DFT results

Crystal  Space group  System  experiment  Method  Remark  Result
Ga₅Al₂SbAs₆  R3m  -  -  evGW0@r²SCAN  -  calculated Eg^dir 0.938 eV
Fr₂Mn₂BrCl₅  Amm2  +2.4% uniaxial strain along [100]  -  HSE  not the ground state  maximum first-shell Br–neighbour separation r_max 2.731 Å
Al₃BN₂As₂  Cm  -  -  PET-MAD-S 1.6 (machine-learned potential)  -  ΔHf -0.6 eV atom⁻¹
In₅Al₂As₄Sb₃  R3m  -  -  HISS+SOC  doubtful: so small a gap may close between the k-points  calculated band-gap energy 0.1 eV
CaMn2P2  P-3m1  +1.5% uniaxial strain along [0001]  -  HISS  doubtful  calculated band-gap energy 0.5 eV
TaWV₂C₄  P2/m  -  -  GGA-PBEsol  -  softest optical mode frequency at q = 0 (negative if unstable) -57.44 1/cm
TaW₃Mo₄  Pmmm  +0.75% biaxial strain in the (100) plane  -  GGA-PBEsol  -  softest optical mode frequency at q = 0 (negative if unstable) 98.68 1/cm
CuAu-ordered CuAlSe2  P-4m2  -  -  r²SCAN  -  softest optical mode frequency at q = 0 (negative if unstable) 75.12 1/cm; mean phonon thermal conductivity κph at a temperature of 300 K 8.467 W/(m K); basal-plane (⊥ c) lattice thermal conductivity at T = 300 K 9.319 W/(m K); phonon thermal conductivity along the c-axis at 300 K 6.763 W/(m K); Tr(κL)/3 at 300 K with zero isotopic mass variance 8.607 W/(m K)
YIr  P6₃/mmc  -  YIr (Pm-3m): volume = 19.65 Å³/atom (diffraction)  r²SCAN  -  cell volume per atom 23 Å³ per atom
Na2Be2SbAs  P-6m2  1 + 1 superlattice  -  GGA-PBEsol  -  bulk modulus B 41 GPa
WTi2VC4  R3m  -  -  MACE-MPA-0 (machine-learned potential)  -  elastic stiffness constant C44 228.4 GPa; ν (Hill average) 0.247; speed of sound (longitudinal, polycrystalline) 8.501 km s⁻¹; S-wave velocity of the polycrystalline material 4.925 km s⁻¹; elastic-constant Debye temperature TD 757.8 K
LaLuCu₂O₂Se₂  P4mm  -0.8% uniaxial strain along [100]  -  r²SCAN+D4  -  softest optical mode frequency at q = 0 (negative if unstable) 51.76 1/cm; mean high-frequency relative permittivity 7.322; static refractive index n(0) averaged over directions 2.706
1T-MnSe2  P-3m1  -  -  r²SCAN+rVV10  without LO-TO splitting  top zone-centre optical mode 293 1/cm
CuNiSn  P4/nmm  -  -  GGA-PBEsol  -  basal-plane resistivity scaling figure of merit (ρ0λ) 9.066 10⁻¹⁶ Ω m²; c-axis resistivity–mean free path product 7.316 10⁻¹⁶ Ω m²; ν (Hill average) 0.355; speed of sound (longitudinal, polycrystalline) 4.460 km s⁻¹; S-wave velocity of the polycrystalline material 2.116 km s⁻¹; elastic-constant Debye temperature TD 289.0 K
W₃Ti  Fm3̄m  -  -  HSE  -  cell volume per atom 16 Å³ per atom
Zr₂CN₄  P3̄m1  -  -  vdW-DF  -  ΔHf -1.3 eV atom⁻¹
Cs2Rb2BeAs2  R-3m  -  -  BEEF-vdW  -  elastic-constant Debye temperature TD 118.1 K
MgYSn₂  P4/mmm  -  -  HSE  -  bulk modulus B 60 GPa
MgZnCd₂TeSe₃  Cm  -  -  GGA-PBEsol  -  calculated band-gap energy 0.6 eV
VSi₂  Cmcm  on the lattice of TiSi2  -  HSE  -  softest optical mode frequency at q = 0 (negative if unstable) 128.1 1/cm
Ag₂Ga₂S₃Te  C2  -0.75% biaxial strain in the (010) plane  -  revPBE0  without LO-TO splitting  top zone-centre optical mode 346 1/cm
Cs₃RbLi₂P₂  Pm  +3% uniaxial strain along [100]  -  r²SCAN  -  maximum first-shell Cs–neighbour separation r_max 4.457 Å; average lateral strain -1.171 %
ZnCdAl₂Cl₈  P1  -  -  r²SCAN+D3(BJ)  -  mean Zn–neighbor distance (4 nearest neighbors) 2.468 Å
InAlGa₂Sb₃As  Pm  -  -  HSE  doubtful: it includes the strain energy of another functional's geometry  ΔHf -0.2 eV atom⁻¹
ilmenite-type MnNiO₃  R3̄  -  ordered moment = 2.2 μB (for Mn, neutron diffraction)  r²SCAN+rVV10  -  maximum site-projected spin moment 2.552 Bohr magnetons
Cd6SSe5  P3m1  -  -  r²SCAN  without LO-TO splitting  top zone-centre optical mode 277 1/cm
B₂NP  Pmc2₁  +3.6% biaxial strain in the (001) plane  -  r²SCAN0  -  calculated band-gap energy 2.6 eV
Hg₂Cd₂SeTe₃  Fmm2  -  -  r²SCAN  -  theoretical density 6.692 g/cm3; mean nearest-neighbor separation 2.743 Å; cell length a 9.144 Å; cell parameter along the b axis 9.159 Å; cell parameter along the c axis 12.89 Å; average Hg-site bond length (4 nearest neighbors) 2.806 Å
6H-SiC  P63mc  -1% biaxial strain in the (10-10) plane  unstrained SiC (6-layer polytype, P63mc): volume = 10.36 Å³/atom (diffraction)  PET-MAD-S 1.6 (machine-learned potential)  -  cell volume per atom 10 Å³ per atom
PbSnO3  C2/m  -  PbSnO3 (Fd-3m): band gap = 2.8 eV (powder, UV-vis diffuse reflectance)  r²SCANh+SOC  -  calculated band-gap energy 3.0 eV
α-VIr  -  +2.4% uniaxial strain along [010]  unstrained VIr (Cmmm): volume = 13.67 Å³/atom (diffraction)  SG4  -  cell volume per atom 13 Å³ per atom
BaCuGe₂  R3̄m  on the lattice of BaPdGe2  -  MS2  doubtful: the average over energy may be far from the value at the Fermi level itself, and can even change the other way  near-Fermi-level density of states (DOS, window half-width ≈ 0.2 eV) 0.509 states/eV per atom